Q: What does DFT-PBEsol give for Sb substituting for Mg in MgSiO3 [C2/m] (25% Sb)?
A: The lattice parameter along the a axis is 12.74 Å, the lattice parameter b is 2.816 Å, the unit cell dimension c is 6.201 Å, the average of the 6 shortest interatomic distances from the doping site is 2.371 Å and the change in cell volume per atom is 13.70 %.

Q: What does DFT-PBE give for a neutral native Cd interstitial (Cdᵢ) in Cd3 S1 Se1 Te1 [P3m1] (24-atom supercell) (remark: doubtful)?
A: The net spin magnetization integrated over the cell is 0.175 μB and the largest on-site spin moment is 0.038 μB.

Task: estimate the MACE-MPA-0+D3(BJ) (machine-learned potential) result for a neutral Ga vacancy (VGa) (site 1 of 2) in As5 Ga2 In3 [Cm] (40-atom cell, μ_i = μ_i(pure element)).
Answer: defect formation enthalpy ΔH_f 2.14 eV

Q: What does DFT-PBEsol give for Cd1 Mg1 S4 Zn2 [P3m1]?
A: The lattice parameter along the a axis is 3.908 Å, the unit cell dimension c is 12.90 Å, the ρ_calc is 3.850 g/cc, the mean nearest-neighbour (NN) spacing is 2.373 Å and the shortest interatomic distance is 2.318 Å.

As measured, AlAs (F-43m) has an ionisation energy of 6 eV.
Task: estimate the PW91 result for a WZ AlAs(11-20) slab (12.0 Å thick).
Answer: ionization potential 5.45 eV

Task: estimate the DFT-PBE result for Ba1 Br12 Cs8 Pb1 [R-3].
Answer: isotropic aggregate V_S 1.135 km/s, Debye temperature from elastic constants 104.6 K and reciprocal of the direction-averaged inverse hole effective mass 3.917 m₀

Q: What does DFT-PBE give for C-site B (BC) in Al1 C2 Ti1 [R-3m] (on 1 of 14 sublattice sites)?
A: The ΔE_sub is 0.70 eV.

Experimentally, bulk TaN (ε, hexagonal, P-62m) has a band gap of 0 eV (a metal, no gap).
Q: What does revPBE give for an epsilon-TaN(10-10) slab [P-62m] (12.1 Å thick)?
A: The computed E_g is 0.00 eV.

Q: What does SevenNet-0 (machine-learned potential) give for Ag1 Cu1 Zr4 [C2/m]?
A: The formation energy per atom is -0.09 eV/atom.

Task: estimate the DFT (r2SCAN) result for CuPt-type GaInAs₂.
Answer: mean atomic volume 25.6 Å3/atom

Q: What does DFT-PBE give for a NaCl-type CaSe(110) slab (10.5 Å thick)?
A: The mean nearest-neighbour (NN) spacing is 2.909 Å, the slab thickness between the outermost nuclei is 8.508 Å and the shortest interatomic distance is 2.846 Å.

Task: estimate the DFT-PBEsol result for a fcc Pd(110) slab (12.3 Å thick).
Answer: N(E) within ~0.2 eV of E_F 2.258 states/eV per atom

Task: estimate the DFT-PBEsol result for Co1 Fe1 Mn2 [Immm].
Answer: lattice parameter along the a axis 2.725 Å, lattice parameter b 3.948 Å, unit cell dimension c 7.976 Å, ρ_calc 8.696 g/cc, mean nearest-neighbour (NN) spacing 2.399 Å and shortest interatomic distance 2.399 Å

Task: estimate the DFT (r2SCAN) result for C-site N (NC) (next to 3 Nb and 3 Ta) in C3 Nb1 Ta2 [P-3m1] (on 1 of 12 sublattice sites) (remark: doubtful: the k-mesh, or the interpolation on it, may be too coarse).
Answer: N(E) within ~0.4 eV of E_F 0.295 states/eV per atom

Task: estimate the hybrid DFT (HSE06) result for a 2D form of S4 Sn1 Zr1 [P2/m] (3 ML).
Answer: computed E_g 0.96 eV

Measurements on Ag (Fm-3m) find a mean surface energy of 1.14 J/m² (crystal-vapor).
Q: What does DFT-PBE give for the (111) surface of Ag [Fm-3m] (4.8 Å film)?
A: The surface energy σ is 0.72 J/m^2.

Task: estimate the DFT-PBE result for a neutral F vacancy in KAuF4 [I4/mcm] (24-atom cell).
Answer: net spin magnetization integrated over the cell 1 μB and largest on-site spin moment 0.368 μB

Task: estimate the DFT-PBE result for the (10-10) surface of WC [P63mc] (10.8 Å film).
Answer: mean nearest-neighbour (NN) spacing 2.003 Å, slab thickness between the outermost nuclei 9.270 Å and shortest interatomic distance 1.977 Å

Experimentally, undoped SnS2 (4-layer polytype, P63mc) has a band gap of 2.22 eV (optical absorption).
Q: What does HSEsol give for P substituting for S (site 1 of 2) in 4H-SnS2 [P63mc] (1 in 16) (remark: doubtful)?
A: The computed largest energy gap near the Fermi level is 0.434 eV.

Task: estimate the DFT (r2SCAN) result for Cu1 Ga1 In1 Li1 O4 [P3m1].
Answer: electron band mass 0.35 m₀

Q: What does r2SCAN+rVV10 give for C2 Cr1 Ti1 [R-3m]?
A: The N(E) within ~0.4 eV of E_F is 0.555 states/eV per atom.

Task: estimate the hybrid DFT (HSE06) result for Na2 Se5 Si2 [Cmcm].
Answer: computed largest energy gap near the Fermi level 3.580 eV and computed energy of the lowest unoccupied state relative to the highest occupied state 3.580 eV

Task: estimate the HSE06@PBE result for an Al1 Ga1 In1 N3(001) slab [P2₁] (4.9 Å thick).
Answer: electron affinity χ 4.11 eV

Experiment gives MgO (periclase, Fm-3m) a density of 3.58 g/cm³ (298 K).
Task: estimate the DFT-PBE result for B3 MgO.
Answer: ρ_calc 2.737 g/cc, mean nearest-neighbour (NN) spacing 1.995 Å and mean bond length at the Mg site for 4-fold coordination 1.995 Å

Task: estimate the PET-OMat-S (machine-learned potential) result for the (11-20) surface of CdHgS2 [R3m] (8.4 Å film).
Answer: surface energy σ 0.25 J/m^2

Task: estimate the PBE+D3(BJ) result for a 2D form of Ga1 Te1 [R3m] (4 ML).
Answer: reciprocal of the direction-averaged inverse hole effective mass 1.031 m₀

Task: estimate the DFT-PBEsol result for an orthorhombic PtSi(001) slab [Pnma] (5.9 Å thick).
Answer: N(E) within ~0.2 eV of E_F 0.523 states/eV per atom

Q: What does PET-OMat-S (machine-learned potential) give for Fe2 Mn1 Ni3 [P2/m]?
A: The minimum optical phonon frequency ω_min at the Γ point (imaginary modes negative) is 112.8 1/cm.

Q: What does PW91 give for Zn substituting for In in InAlO3 [R3c] (1 in 8) (remark: doubtful: it includes the strain energy of another functional's geometry)?
A: The ΔE_sub is 1.91 eV.

Q: What does DFT-PBEsol give for the (100) surface of Sc3AlN4 [I4/mmm] (4.4 Å film)?
A: The mean nearest-neighbour (NN) spacing is 2.050 Å, the slab thickness between the outermost nuclei is 2.437 Å and the shortest interatomic distance is 1.978 Å.

Q: What does DFT-PBE give for C-site P (PC) (site 3 of 4) in C7 Ta5 Zr2 [C2/m] (on 1 of 21 sublattice sites)?
A: The ΔE_sub is 1.44 eV.

Task: estimate the SevenNet-l3i5 (machine-learned potential) result for Ta2Mo2CN [I-4m2].
Answer: mean atomic volume 13.1 Å3/atom